Compound & Symmetry & System & Theory & Remark & Theoretical lowest direct bandgap [eV] & lab value \\
\hline
Mg2ZnO3 & P-6m2 & - & r²SCAN+rVV10 & - & 2.912 & - \\
monoclinic ordered Mg0.25Zn0.75O & Cc, No. 9 & - & PBEsol & - & 1.258 & Mg0.25Zn0.75O (alloy, wurtzite, P63mc): band gap = 3.8 eV (film, 300 K, optical absorption) \\
sinoite (Si2N2O) & - & - & HSE06@PBE & - & 6.398 & - \\
Ge2As2Te5 & P-3m1 & +4.5% biaxial strain in the (0001) plane, other dimensions held & HSE06@PBE & - & 0.714 & - \\
cubic Na3SbS4 & I-43m, No. 217 & +4.5% shear strain between [001] and [110] & vdW-DF-cx & - & 1.822 & - \\
hexagonal InTe & P63/mmc, No. 194 & - & r²SCAN+D3(BJ) & - & 0.810 & InTe (P63/mmc): band gap = 1.8 eV (film, 2 layers, scanning tunnelling spectroscopy) \\
InAlP2 & P-4m2 & +2% biaxial strain in the (001) plane & HSE06@PBE & doubtful: the k-mesh, or the interpolation on it, may be too coarse & 2.085 & In0.5Al0.5P (zincblende random alloy, F-43m): smallest direct gap = 2.6 eV (film, low-temperature optical absorption) \\
MgZn2Te3 & P3m1 & - & HSE06@PBE & - & 2.193 & - \\
trigonal Cd3HgZn2Te6 & P3m1, No. 156 & at 1.5 GPa & BLYP & - & 0.441 & - \\
YSc2Ga2N5 & Imm2 & on the lattice of YSc2In2N5 & PBEsol & - & 0.780 & - \\
orthorhombic In2AlGaP3As & Pmm2, No. 25 & at 1 GPa & PBE+D3 & - & 0.901 & - \\
trigonal Ga2AlAs2Sb & P3m1, No. 156 & - & HSE06 & - & 0.691 & - \\
trigonal ordered In0.5Al0.5N & P3m1, No. 156 & +1% uniaxial strain along [0001] & HSE06@PBE & - & 1.962 & In0.5Al0.5N (alloy, wurtzite, P63mc): optical gap = 2.56 eV (film, sputtered on sapphire, degenerate n-type 10^20-10^21 cm-3, Burstein-Moss shifted) \\
tetragonal SrNb2O6 & P4/mmm, No. 123 & +1.5% biaxial strain in the (001) plane & HSE06@PBE & - & 4.031 & unstrained SrNb2O6 (P21/c): band gap = 4.18 eV (powder, UV-vis diffuse reflectance absorption edge) \\
alpha-CsPbBr3 & - & +3% biaxial strain in the (111) plane & GLLB-SC & - & 2.673 & - \\
orthorhombic GeZrO3 & Amm2, No. 38 & - & WC & - & 2.954 & - \\
cubic ordered Mg0.75Cd0.25O & Pm-3m, No. 221 & +2% biaxial strain in the (110) plane & HSE06 & - & 4.388 & - \\
tetragonal In2GaP3 & I-4m2, No. 119 & -3% biaxial strain in the (110) plane & GW (G₀W₀@PBE) & - & 1.527 & - \\
rutile GeO2 & P42/mnm, No. 136 & - & revPBE & - & 1.220 & band gap = 4.68 eV (rutile) \\
hexagonal PbFCl & P63/mmc, No. 194 & +1% uniaxial strain along [0001], other dimensions held & HSE06 & - & 4.627 & unstrained PbFCl (P4/nmm): band gap = 5.2 eV (single crystal, reflection spectroscopy) \\
ZrHfO4 & P21212 & - & MS2 & - & 4.689 & - \\
orthorhombic ordered Sn0.5Ge0.5O2 & Cmmm, No. 65 & - & GW (G₀W₀@LDA) & - & 2.344 & - \\
monoclinic ScCu2InO4 & C2/m, No. 12 & +2% biaxial strain in the (010) plane & PBEsol+U & - & 1.296 & - \\
alpha-TeO2 & - & -3.6% uniaxial strain along [110] & HSE06@PBE & - & 4.087 & unstrained TeO2 (alpha-TeO2 (paratellurite), P41212): smallest direct gap = 3.79 eV (powder, diffuse reflectance spectroscopy) \\